Simulation summary

monoclinic Fe(SO4)F [C2/c]; r2SCAN+U+rVV10; net spin moment: 0.00 μB per atom
CsLi2As [R-3m]; r2SCANh; net spin moment: 0.00 μB per atom
tetragonal NbCoBC [P4/nmm]; GGA-PBE; atomic volume: 9.8 Å³/atom
orthorhombic FeF3 [Immm]; PBE+U; crystal density: 2.32 g/cc [lab value: FeF3 (R-3c): density 3.5 g/cm³]
rhombohedral ScUHf2N4 [R3m]; r²SCAN; bulk modulus K: 231 GPa
hexagonal SrNiAs [P6_3/mmc]; r²SCAN; bulk modulus K: 74 GPa
orthorhombic ZrTiAs [Pnma]; r²SCAN (remark: the magnetic order is undecided); net spin moment: 0.00 μB per atom
stannite-type Cu2MgSnS4; the RPA on formation and cohesion (on PBEsol's orbitals); cohesive energy in the random-phase approximation: 3.45 eV/atom
monoclinic LaZrF7 [P2_1]; HSE; calculated bandgap energy: 8.59 eV
orthorhombic CrCl2 [Pnnm]; r2SCAN+rVV10; ΔHf: -1.45 eV/atom [lab value: formation enthalpy -94.5 kcal/mol (orthorhombic, 298 K)]
orthorhombic BaDy2NiO5 [Immm]; r2SCAN+U; atomic volume: 13.6 Å³/atom [lab value: volume 13.75 Å³/atom (diffraction)]
orthorhombic BaY2O4 [Cmcm]; GGA-PBE; net spin moment: 0.00 μB per atom
Tl3VI6 [R3]; a learned potential, harmonic, on a structure that the potential relaxed and DFT didn't; minimum optical mode frequency at Γ from a machine-learning force field (MLFF, imaginary modes negative): 26 cm⁻¹; ML-potential frequency of the top Gamma-point phonon excluding the LO shift: 202 cm⁻¹; phonon ω_min over cell-doubling q (ML potential, < 0 if imaginary): 5 cm⁻¹; imaginary soft-mode frequency from an ML potential (most negative value, 0 if none): -7 cm⁻¹; phonon ω_max (MLIP): 223 cm⁻¹
hexagonal NbS [P-6m2]; GGA-PBE; crystal density: 6.62 g/cc; ΔE vs. competing phases: 75 meV atom⁻¹; atomization energy per atom: 5.96 eV/atom; density of states at the Fermi energy: 0.66 per eV per atom
rhombohedral Li5V3O8 [R-3m]; r²SCAN; maximum local moment m_max: 1.07 Bohr magnetons; saturation magnetic polarisation Js: 0.00 T; energy advantage of parallel spin alignment over the best alternative arrangement: -32 meV per magnetic atom
orthorhombic LiPd4P2 [Cmmm]; r2SCAN+rVV10; ΔHf: -0.56 eV/atom
triclinic RuP3 [P-1]; r²SCAN; crystal density: 5.19 g/cc; ΔE vs. competing phases: 169 meV atom⁻¹; atomization energy per atom: 4.55 eV/atom
LiAl(CO3)2 [I-42d]; HSE; net spin moment: 0.00 μB per atom
cubic Mn6Pd3Pt7 [Pm-3m]; r²SCAN; net spin moment: 0.00 μB per atom
hexagonal CoNiP [P-62m]; r²SCAN; crystal density: 7.81 g/cc; ΔE vs. competing phases: -35 meV atom⁻¹; atomization energy per atom: 4.76 eV/atom; density of states at the Fermi energy: 0.28 per eV per atom
orthorhombic YRhGe2 [Immm]; r²SCAN; bulk modulus of elasticity: 122 GPa; G: 54 GPa; E-modulus: 142 GPa
orthorhombic SiONH [Pna2_1]; r²SCAN; ΔHf: -1.61 eV/atom
pyrargyrite (Ag3SbS3) [R3c]; DD-r2SCANH with spin-orbit coupling; DD-r²SCANH Eg(min. direct) − Eg(fundamental): 0.54 eV
W2Ni3Si [P63/mmc]; r²SCAN; bulk modulus K: 288 GPa